Formula	Space group	System	Theory	Remark	Result	observed
intermetallic Li₂Pd₇Pt₅Cd₂	I4̄2m	-	PBEsol	-	ΔH_f -0.26 eV atom⁻¹	-
Ti₂O₃ (titanium oxide)	R3̄c	(0001)-oriented surface, 4.6 Å film	PBE	doubtful: it includes the strain energy of another functional's geometry	surface energy σ 1.15 J m⁻²	-
HfVO4	-	(010) film, about 13 Å thick ({110} on the underlying tetragonal axes)	r2SCAN	-	net magnetic moment μ 0.17 Bohr magnetons per atom	-
(100)-oriented intermetallic Ru₃Rh₄ surface	C2/m	8.9 Å film	PBE	-	DOS near E_F (about ±0.2 eV) 1.403 states/eV per atom	-
h-WO₃	P6/mmm	-	PBEsol	-	a-axis length 7.389 Å; c-axis lattice parameter 3.800 Å; ρ_calc 6.428 g/cm³; mean nearest-neighbour distance 1.901 Å; mean nearest-neighbour (NN) distance of tungsten for a coordination number of 6 1.901 Å	a = 7.298, c = 3.899 Å (powder, diffraction); WO3 (P21/c): density 7.16 g/cm³
intermetallic HfGa	P6̄m2	-	PBEsol	-	DOS near E_F (about ±0.2 eV) 1.052 states/eV per atom; average Fermi velocity 3.936 10⁵ m/s	-
W2Mo2S3Se5	P3m1	neutral Se-on-W antisite (next to 3 S and 3 Se), 36-atom cell, from the pure elements	SevenNet-l3i5+D3(BJ) (machine-learned potential)	-	ΔE_f 4.32 eV	-
Pd2AuSn2	P3m1	-	PET-OMat-S (machine-learned potential)	-	mean atomic volume 20.2 A^3/atom	-
Ti₄C₃N	R3̄m	-	r2SCAN	-	DOS near E_F (about ±0.4 eV) 0.196 states/eV per atom	-
CuAu-I ordered InGaAs2	P-4m2	-	PBE	-	calculated energy separation between the highest filled and lowest empty states 0.030 eV	-
(112̄0)-oriented CuPt-ordered GaAlAs₂ surface	R3m	14.0 Å film	PBEsol	-	surface energy σ 0.77 J m⁻²	-
(010)-oriented Pb₅S₃Se₂ surface	Immm	12.2 Å film	TPSS	-	VBM depth below vacuum 4.45 eV	-
In₂Al₃P₅ (indium aluminum phosphide)	Cm	V_P× center (site 4 of 5), 30-atom cell	PBEsol	-	calculated maximum gap around the Fermi energy 0.579 eV; calculated energy separation between the highest filled and lowest empty states 0.000 eV	-
ZrSnS₄ (zirconium tin sulfide)	P2/m	free-standing 2D crystal, 1 layer	r2SCAN+D3(BJ)	-	VBM depth below vacuum 6.90 eV	-
(112̄0)-oriented delafossite CuYO₂ surface	R3̄m	7.0 Å film	r2SCAN+rVV10	-	electron affinity 1.71 eV	-
InGaP₂ (indium gallium phosphide)	P3m1	(112̄0)-oriented surface, 4.0 Å film	PBE	-	electron affinity 3.73 eV	-
CaZn₂P₂ (calcium zinc phosphide)	P1̄	V_Zn× center, under +1.5% of biaxial strain in the (10-10) plane, 30-atom cell, from the pure elements	PBEsol	-	ΔE_f 2.17 eV	-
intermetallic TaFe₂	Fd3̄m	Fe_Ta× center, 24-atom cell, Fe-rich	LAK	doubtful: it includes the strain energy of another functional's geometry	ΔE_f -0.10 eV	-
(001)-oriented α-cristobalite SiO₂ surface	P4₁2₁2	12.4 Å film	PBE	-	surface energy σ 1.89 J m⁻²	SiO2 (amorphous): mean surface energy 0.26 J/m² (siloxane (Si-O-Si) surface)
NaTl-type LiZn	Fd-3m	(111) surface, 14.0 Å film	LDA	doubtful: it includes the strain energy of another functional's geometry	surface energy σ 0.85 J m⁻²	-
Mg₂Cu₂SnSb (magnesium copper tin antimonide)	Pmn2₁	(100)-oriented surface, 8.7 Å film	r2SCAN	-	DOS near E_F (about ±0.2 eV) 0.361 states/eV per atom	-
ZrPtP₂F₂	Pm	free-standing 2D crystal, 1 layer	PBE+D3(BJ)	-	energy of cleavage 0.34 J m⁻²	-
Nb	Im-3m	-	MACE-MPA-0 (machine-learned potential)	-	C11 233.4 GPa; C12 120.2 GPa; C44 -16.72 GPa	C11 246 GPa (single crystal, 300 K), C12 135 GPa (bcc), C44 28.7 GPa (single crystal, 300 K)
zinc-blende InSb	F4̄3m	-	optB88-vdW	-	calculated bandgap energy 0.00 eV	band gap 0.17 eV (ZnS type, 298 K)